{"formula": "rock-salt CaTe(001) surface", "case": "15.7-Å-thick slab", "xc": "GGA-PBEsol", "IP [eV]": 4.63}
{"formula": "GeSSe", "sg": "P3m1", "case": "nanosheet, 1-layer slab", "xc": "r2SCAN+D3(BJ)", "remark": "doubtful", "IP [eV]": 6.30}
{"formula": "Ga2SeS", "sg": "C2/m", "case": "nanosheet, 1-layer slab", "xc": "rev-vdW-DF2", "IP [eV]": 6.16}
{"formula": "Sr2TiSnO6(100) surface", "sg": "P4/mbm", "case": "5.7-Å-thick slab", "xc": "GGA-PBE", "IP [eV]": 5.54}
{"formula": "Al4PBi2Sb", "sg": "P3m1", "case": "(11-20) surface, 6.5 Å film", "xc": "r2SCAN meta-GGA", "IP [eV]": 4.91}
{"formula": "BiSbSeTe2", "sg": "R3m", "case": "nanosheet, 3 layers thick", "xc": "PBEsol+D3(BJ)", "remark": "doubtful", "IP [eV]": 4.85}
{"formula": "beta-SiC(110) surface", "case": "H-terminated 9.3 Å slab", "xc": "GGA-PBE", "IP [eV]": 5.09}
{"formula": "SnPtS4(110) surface", "sg": "Imma", "case": "10.2-Å-thick slab", "xc": "GGA-PBEsol", "IP [eV]": 5.84}
{"formula": "Ga3P2As", "sg": "I-4m2", "case": "(100) surface, 3.9 Å film", "xc": "GGA-PBE", "IP [eV]": 5.23}
{"formula": "BAlP2", "sg": "R3m", "case": "(11-20) surface, 8.8 Å film", "xc": "PBE+D3", "IP [eV]": 5.08}
{"formula": "MgZnO2(11-20) surface", "sg": "R3m", "case": "8.2-Å-thick slab", "xc": "GGA-PBE", "IP [eV]": 5.53}
{"formula": "Si2N2O", "sg": "Cmc21", "case": "(010) surface, 5.5 Å film", "xc": "r2SCAN meta-GGA", "IP [eV]": 6.62}
{"formula": "Bi3Sb3Se8S", "case": "nanosheet", "xc": "LAK", "IP [eV]": 5.76}
{"formula": "HfZr3Se8", "sg": "P-3m1", "case": "nanosheet, 2 layers thick", "xc": "PBE+D3(BJ)", "IP [eV]": 5.48}
{"formula": "GeSb2SeTe3", "sg": "R3m", "case": "nanosheet, 1-layer slab", "xc": "DFT-LDA", "remark": "doubtful", "IP [eV]": 4.93}
{"formula": "Sb6STe8", "sg": "C2/m", "case": "sheet, 2 layers", "xc": "DFT-LDA", "IP [eV]": 4.84}
{"formula": "Sb2Se3", "sg": "Pnma", "case": "nanosheet, 1-layer slab", "measured": "Sb2Se3 (orthorhombic, Pbnm setting, Pnma): ionisation energy = 5.13 eV ((100) face, XPS valence band edge and secondary electron cut-off)", "xc": "PBE0@PBE", "IP [eV]": 5.80}
{"formula": "HgSe(10-10) surface", "sg": "P3221", "case": "12.4-Å-thick slab", "measured": "HgSe (F-43m): ionisation energy = 5.8 eV (photoelectric threshold)", "xc": "HSE06@PBE", "IP [eV]": 6.37}
{"formula": "Li4AgCuSb2", "sg": "R3m", "case": "(11-20) surface, 6.9 Å film", "xc": "r2SCAN+D4", "IP [eV]": 3.50}
{"formula": "Li2HOI(001) surface", "sg": "Pnma", "case": "13.2-Å-thick slab", "xc": "GGA-PBE", "IP [eV]": 5.78}
{"formula": "PdSeS(010) surface", "sg": "P21/c", "case": "8.6-Å-thick slab", "xc": "GGA-PBEsol", "IP [eV]": 4.84}
{"formula": "Ga2AlSbAs2", "sg": "Imm2", "case": "(100) surface, 8.3 Å film", "xc": "PBE+rVV10L", "IP [eV]": 4.77}
{"formula": "BeZnO2(110) surface", "sg": "I-42d", "case": "6.1-Å-thick slab", "xc": "HSE06@PBE", "IP [eV]": 7.67}
{"formula": "BiTaO4", "sg": "I41/amd", "case": "(110) surface, 8.0 Å film", "xc": "revPBE", "IP [eV]": 7.14}